formula & space group & functional & result & experimental value \\
\hline
Cu3Au-type CrPt3 & - & PBE0 & cell parameter a 3.910 angstrom & a = 3.874 Å (quoted Cr-Cr distance along the cube edge) \\
γ-Ge3N4 & Fd-3m & r2SCAN+D4 & cell parameter a 8.193 angstrom & a = 8.213 Å (powder, X-ray diffraction) \\
In3Ru & P42/mnm & optB88-vdW & cell parameter a 7.079 angstrom; cell length c 7.352 angstrom & a = 7.003, c = 7.247 Å (diffraction) \\
Nd3Ni13B2 & P6/mmm & revTPSS & cell parameter a 4.951 angstrom; cell length c 10.786 angstrom & a = 5.005, c = 10.904 Å (diffraction) \\